Calculated properties

PBEsol run on hexagonal GaAl₂N₃ [P6₃mc, No. 186] finished: calculated lowest direct bandgap = 3.142 eV [experiment: GaAl2N3 (alloy, P63mc): band gap 4.87 eV (film, optical transmittance and reflectance)]
r2SCAN+D3(BJ) run on trigonal ScAlWO₆ [P3̄1c, No. 163] finished: calculated lowest direct bandgap = 3.344 eV
r2SCAN0 run on trigonal MgP₂O₆ [P3̄1m, No. 162], lattice parameters set to MgAs₂O₆ values finished: calculated lowest direct bandgap = 7.204 eV
HSE06 run on monoclinic Y₆C₃Se₂S [C2/m, No. 12] finished: calculated lowest direct bandgap = 0.816 eV